Computed values

PBEsol gives Li5AuCu4 in Cmmm a DOS near E_F (about ±0.2 eV) of 0.302 states/eV per atom.
PBEsol predicts that CdSiF6 in R-3 has a lowest Γ-point phonon frequency excluding acoustic modes (imaginary reported as negative) of 113.7 1/cm, an average high-frequency dielectric constant of 2.199, a directionally averaged long-wavelength refractive index of 1.483 and a refractive index difference n_e − n_o of 0.009.
PET-OMat-S (machine-learned potential) predicts that Nb₂B₃ in Imm2 has an enthalpy of formation of -0.54 eV per atom.
PET-OMat-S+D3(BJ) (machine-learned potential) predicts that HgAg2SiTe4 in I-42m has an elastic stiffness constant C44 of 16.19 GPa, a Poisson's ratio (Hill) of 0.372, an aggregate compressional wave velocity V_P of 3.111 km s⁻¹, a transverse acoustic velocity v_T in polycrystalline form of 1.406 km s⁻¹ and a Debye temperature (elastic) of 150.4 K.
r2SCAN predicts that InGa₅Sb₅As in P3m1 has an average volume per atom of 28.9 Å3/atom.
LDA predicts that AuAl in Pm3̄m (remark: without LO-TO splitting) has a maximum zone-center phonon frequency (no LO-TO splitting) of 161 1/cm.
LDA predicts that Cs2SrSn2Se2S2 in C2/m (remark: doubtful: it includes the strain energy of another functional's geometry) has an enthalpy of formation of -1.14 eV per atom.
PBEsol gives TiCo₂Ga in Fm3̄m (+4.5% biaxial strain in the (001) plane, other dimensions held) a magnetic moment of 0.25 Bohr magnetons per atom. Experimentally, unstrained TiCo2Ga (Fm-3m) has a saturation moment per atom of 0.1875 μB.
OFR2 gives KGaO₂ (potassium metagallate) in I4̄2d an average volume per atom of 14.8 Å3/atom. Experimentally, KGaO2 (Pbca) has a volume of 15.07 Å³/atom (diffraction).
PBEsol gives RbCsO in F4̄3m a 193 nm refractive index of 1.578, an extinction coefficient at 193 nm of 1.097, a directionally averaged long-wavelength refractive index of 2.014 and a refractive index difference n_e − n_o of 0.000.
PET-OMat-S (machine-learned potential) predicts that TiMoN₂ in P312 has an average volume per atom of 9.9 Å3/atom.
r2SCAN predicts that Y3CuSe6 in P-1 has an average volume per atom of 25.3 Å3/atom.